Computed values

According to DFT-HSE06, orthorhombic MgAlGaO4 in Imma has an ω_max(Γ) of the simulation cell of 738.6 cm^-1 and an enthalpy of mixing ΔH_mix from the Fd-3m end members MgAl2O4 and MgGa2O4 of 7.348 meV atom⁻¹. According to DFT-PBEsol, CoPtAl2 in P21 has a D(E) averaged from about 0.4 eV below to about 0.4 eV above E_F of 0.634 states/eV per atom, a spin polarization near the Fermi level of -24.06 %, a Voigt–Reuss–Hill shear modulus of 75.58 GPa, a modulus of elasticity (Hill average) of 198.9 GPa, an ω_max(Γ) of the simulation cell of 393.4 cm^-1 and a maximum local spin moment of 0.564 μ_B. At the DFT-r2SCAN level, tetragonal Rh3Zn2In in P4/mmm shows a D(E) averaged from about 0.2 eV below to about 0.2 eV above E_F of 0.374 states/eV per atom, a Drude plasma energy ħω_p averaged over directions of 5.856 eV, an in-plane Drude plasma frequency of 6.095 eV, a Drude plasma frequency for light polarized along c of 5.347 eV, a direction-averaged ρλ of 10.82 10⁻¹⁶ Ω m² and an ab-plane ρ × λ of 9.845 10⁻¹⁶ Ω m². According to SevenNet-0 (machine-learned potential), trigonal HfTi2SiC4 in P3m1 (remark: doubtful: it relaxed to a cell whose proportions differ from the given one's by over 8%) has a Voigt–Reuss–Hill shear modulus of 41.75 GPa, a modulus of elasticity (Hill average) of 115.8 GPa, an elastic stiffness c11 of 266.1 GPa, an elastic stiffness c12 of 186.4 GPa, an elastic stiffness c13 of 158.6 GPa and an elastic stiffness c33 of 154.4 GPa. At the HSE06@PBE level, tetragonal LiBeP in P4/nmm (uniaxial [001] strain of +0.75%) shows a calculated minimum direct band gap of 2.316 eV. According to DFT-PBEsol, trigonal Eu2O2S in P-3m1 has a magnetic moment per atom of 2.40 μ_B/atom. According to DFT-PBEsol, orthorhombic HfTiSi in Ima2 has a volume per atom of 16.7 Å^3/atom. According to SOGGA, tetragonal W2MoPt in P4/mmm has a volume per atom of 15.2 Å^3/atom. At the DFT-PBEsol level, orthorhombic RuGe2 in Pnnm shows a bulk modulus B_0 of 106 GPa. At the DFT-r2SCAN level, orthorhombic magnesium germanium phosphide in Pna2_1 shows a volume per atom of 22.1 Å^3/atom. At the DFT-HSE06 level, orthorhombic Li2CdCl2Br2 in Cmmm shows a calculated band gap of 4.38 eV. In experiments on GaAl2N3 (alloy, P63mc), the band gap is 4.87 eV (film, optical transmittance and reflectance). According to B3PW91, trigonal GaAl2N3 in P-3m1 has a calculated minimum direct band gap of 5.836 eV. According to DFT-r2SCAN, orthorhombic Ba3SeTe2 in Immm has a static ε_r of 12.5. According to DFT-r2SCAN, Hf2V2W3 in R-3m (on the lattice of Ti2V2W3) has a phonon contribution to the basal-plane electrical resistivity at room temperature of 31.71 μΩ cm, a ρ_c (phonon-limited, 300 K) of 27.49 μΩ cm, an electron-phonon coupling strength λ of 0.718 and an electronic mean free path ℓ at room temperature of 3.092 nm. Experiment gives SiO2 (P42/mnm) at ambient pressure an optical gap of 8.75 eV (single crystal, 290 K, optical absorption threshold). At the HSE06+D3(BJ) level, SiO2 in Ibam (at 6 GPa) shows a calculated minimum direct band gap of 7.576 eV. According to DFT-r2SCAN, monoclinic indium oxyfluoride in P2_1/c (cell parameters taken from ScOF) has a lowest zone-centre optic mode frequency (negative when imaginary) of 80.52 cm^-1, a mean high-frequency relative permittivity of 3.381 and a long-wavelength refractive index n_∞ averaged over polarisation directions of 1.839. At the DFT-r2SCAN level, trigonal NiIr2 in P-3m1 shows a D(E) averaged from about 0.2 eV below to about 0.2 eV above E_F of 1.089 states/eV per atom, a mean Fermi velocity ⟨v_F⟩ of 4.447 10⁵ m/s, a spin polarization near the Fermi level of -23.29 %, a maximum local spin moment of 0.559 μ_B, a Drude plasma energy ħω_p averaged over directions of 7.935 eV and an in-plane Drude plasma frequency of 8.100 eV. At the TASK level, Sn2HfSiO6 in R3 shows an electron effective mass m* of 1.06 m0. At the DFT-PBEsol level, rhombohedral Co2NiGe2 in R3m (uniaxial [11-20] strain of -1.6%) shows a lowest zone-centre optic mode frequency (negative when imaginary) of 130.0 cm^-1. According to PET-MAD-S 1.6 (machine-learned potential), Cu2GeS3 in P31m (remark: without LO-TO splitting) has a highest phonon wavenumber at q = 0 (without LO–TO splitting) of 373 cm^-1. According to DD-r2SCANH, rhombohedral ordered Sn0.5Ge1.5SiN4 in R-3m has a calculated band gap of 3.02 eV. According to PET-OMAD-S+D3(BJ) (machine-learned potential), ZrRhAs in F-43m has a bulk modulus B_0 of 181 GPa. At the DFT-r2SCAN level, monoclinic Sr2ZnPbS4 in P2/m shows a volume per atom of 25.0 Å^3/atom. According to PET-OMAD-S (machine-learned potential), trigonal MgLaAuP2 in P3m1 has a Voigt–Reuss–Hill shear modulus of 36.21 GPa, a modulus of elasticity (Hill average) of 94.57 GPa, an elastic stiffness c11 of 141.4 GPa, an elastic stiffness c12 of 54.64 GPa, an elastic stiffness c13 of 53.49 GPa and an elastic stiffness c33 of 125.4 GPa. As measured, GaSe (P63mc) has a band gap of 3.5 eV (film, 1 layer, 77 K, scanning tunnelling spectroscopy). According to DFT (LDA), delta-GaSe in P63mc has a calculated band gap of 0.74 eV. According to DFT (LDA), orthorhombic Cd3S2Se in Immm (pressurized to 1 GPa) has a volume per atom of 19.8 Å^3/atom. According to DFT-HSE06, MoPt2-type VPt2 in Immm (remark: without LO-TO splitting) has a highest phonon wavenumber at q = 0 (without LO–TO splitting) of 239 cm^-1. According to SevenNet-l3i5 (machine-learned potential), cubic Hf2RuCu in Fm-3m (remark: without LO-TO splitting) has a highest phonon wavenumber at q = 0 (without LO–TO splitting) of 104 cm^-1. At the DFT (LDA) level, MgLuPt2Al2 in P-3m1 shows an enthalpy of formation of -0.97 eV per atom. At the DFT-PBEsol level, tetragonal HfTiTaPd in P4mm shows a D(E) averaged from about 0.2 eV below to about 0.2 eV above E_F of 0.836 states/eV per atom, a mean Fermi velocity ⟨v_F⟩ of 4.011 10⁵ m/s, a Voigt–Reuss–Hill shear modulus of 43.62 GPa, a modulus of elasticity (Hill average) of 120.1 GPa, an elastic stiffness c11 of 189.8 GPa and an elastic stiffness c12 of 166.8 GPa. According to DFT-PBEsol, tetragonal ZrTi2Ru in P4mm has a bulk modulus B_0 of 144 GPa. When CdSnO3 (R-3) is measured, the band gap is 3.07 eV (ilmenite). At the WC level, ilmenite CdSnO3 in R-3 shows a calculated band gap of 1.11 eV.